Simulation summary

* Ga₄GeSTe₆ (P3̄m1): optB88-vdW (remark: doubtful: it includes the strain energy of another functional's geometry) energy of formation -0.17 eV/atom
* Ba₃Pd₂Zn₂ (Immm): DFT (LDA) (remark: doubtful: it includes the strain energy of another functional's geometry) energy of formation -0.37 eV/atom
* CuNa₅O₂Te (P4/mmm): DFT (r2SCAN) energy of formation -1.25 eV/atom
* LaMnSi₂Ti (I4̄m2): MACE-MPA-0 (machine-learned potential) energy of formation -0.63 eV/atom
* SrAg2Te2 (I4/mmm): MACE-MPA-0 (machine-learned potential) energy of formation -0.70 eV/atom
* Au2CuSn (Fm-3m): PET-MAD-S 1.6 (machine-learned potential) energy of formation 0.10 eV/atom
* In4Pb (P-3m1): RPA@r²SCAN (remark: doubtful: it includes the strain energy of another functional's geometry) energy of formation 0.02 eV/atom; vs expt.: In0.8Pb0.2 (alloy, I4/mmm): formation enthalpy 0.7949 kJ/mol (315 K, liquid tin solution calorimetry)
* RhCo4 (I4/m): DFT (r2SCAN) (remark: doubtful: it includes the strain energy of another functional's geometry) energy of formation 0.00 eV/atom